Computed values

LDA predicts that trigonal AlAsGaN (space group P3m1, #156) has a volume of 16.1 Å³ per atom.

LDA gives rhombohedral ordered In$_{0.25}$Ga$_{0.75}$P (space group R3m, #160) (uniaxial [1-100] strain of +2.4%) a volume of 21.2 Å³ per atom.

LDA predicts that trigonal GeS$_7$Sb$_3$Sc (space group P3m1, #156) has a volume of 21.6 Å³ per atom.

PET-OMat-S (machine-learned potential) gives monoclinic Ge$_2$MoPd (space group P2$_1$, #4) a volume of 15.7 Å³ per atom.

r2SCAN+D3(BJ)-ATM predicts that CsCl-type AsTh has a volume of 24.0 Å³ per atom. As measured, AsTh (Fm-3m) has a volume of 26.62 Å³/atom (diffraction).

MEAM (force field) predicts that orthorhombic CoFeNi$_2$ (space group Pmm2, #25) (uniaxial [001] strain of +1%) has a volume of 11.3 Å³ per atom.

SevenNet-0 (machine-learned potential) gives monoclinic C$_8$Hf$_4$W$_3$Zr (space group Cm, #8) (-2.4% isotropic strain within the (001) plane) a volume of 11.5 Å³ per atom.

PBE gives trigonal CCr$_4$Mo$_4$N$_7$ (space group P3m1, #156) (remark: doubtful) a volume of 9.1 Å³ per atom.

PBEsol gives trigonal Al$_2$Ga$_3$N$_6$Sc (space group P3m1, #156) (pressurized to 4 GPa) a volume of 11.3 Å³ per atom.

TPSS predicts that monoclinic AsNb$_4$P$_5$Ta$_2$ (space group Cm, #8) (uniaxial [001] strain of +1%) has a volume of 16.2 Å³ per atom.

revPBE+D3(BJ) gives monoclinic AsGaInN (space group Cm, #8) a volume of 18.4 Å³ per atom.

PET-OMat-S+D3(BJ) (machine-learned potential) predicts that rhombohedral O$_4$TaV (space group R-3m, #166) has a volume of 9.9 Å³ per atom.

r2SCAN+D3(BJ) predicts that rhombohedral S$_2$W (uniaxial [0001] strain of +1%) has a volume of 18.1 Å³ per atom. Experimentally, unstrained S2W (R3m) has a volume of 17.74 Å³/atom (diffraction).

r2SCAN gives tetragonal HfO$_8$Sn$_3$ (space group P-4m2, #115) a volume of 11.3 Å³ per atom.

PET-OMAD-S (machine-learned potential) gives monoclinic ordered Ge$_{1.5}$Si$_{1.5}$N$_4$ (space group Pm, #6) (+1.6% isotropic strain within the (001) plane) a volume of 11.6 Å³ per atom.

PBE+D2 predicts that chalcopyrite As$_2$CdSn (space group I-42d, #122) has a volume of 27.6 Å³ per atom.

PBE+D3(BJ) predicts that HgCdSTe (space group P-4m2) has a volume of 30.3 Å³ per atom.

GFN1-xTB (tight binding) predicts that Ga5AlN6 (space group R3) has a volume of 12.8 Å³ per atom.

MACE-MPA-0 (machine-learned potential) predicts that Ge2HfZrO6 (space group I4mm) (at 6 GPa) has a volume of 13.9 Å³ per atom.

PBE predicts that SnGe5Si2 (space group P3m1) has a volume of 24.3 Å³ per atom.

MACE-MPA-0 (machine-learned potential) gives orthorhombic CNTi$_2$ (space group Pmmm, #47) (P4/mmm ordered phase) a volume of 9.8 Å³ per atom.

PBE predicts that CsSnClI2 (space group P4/mmm) has a volume of 44.9 Å³ per atom.

PET-OMat-S (machine-learned potential) predicts that NiTaN2 (space group P-6m2) has a volume of 10.3 Å³ per atom.

PBE predicts that cubic GeMgNi$_2$ (space group Fm-3m, #225) has a volume of 13.2 Å³ per atom.

GFN1-xTB (tight binding) gives rhombohedral Al$_3$Ga$_4$P$_7$ (space group R3m, #160) (+2% isotropic strain within the (0001) plane) a volume of 22.7 Å³ per atom.

PBEsol gives Ni2Cu2N (space group P4/mmm) (+1.6% uniaxial strain along [110]) a volume of 10.4 Å³ per atom.

PBEsol gives B2 AlDy a volume of 22.5 Å³ per atom.

PET-OMat-S (machine-learned potential) gives orthorhombic ordered SrZr$_{0.5}$Hf$_{0.5}$O$_3$ (space group Amm2, #38) (pressurized to 2 GPa) a volume of 14.2 Å³ per atom.

rigid-ion Morse (force field) gives rhombohedral CrCuO$_2$ (space group R-3m, #166) (remark: not the ground state) a volume of 11.2 Å³ per atom. When CrCuO2 (R-3m) is measured, the volume is 10.91 Å³/atom (diffraction).

PBEsol gives tetragonal Mg$_2$MnS$_3$ (space group I-4m2, #119) a volume of 21.5 Å³ per atom.

MACE-MPA-0+D3(BJ) (machine-learned potential) gives rhombohedral AlS$_3$Y (space group R32, #155) a volume of 20.6 Å³ per atom.

PBEsol gives cubic ordered Hf$_{0.75}$Ti$_{0.25}$C (space group Pm-3m, #221) a volume of 11.7 Å³ per atom.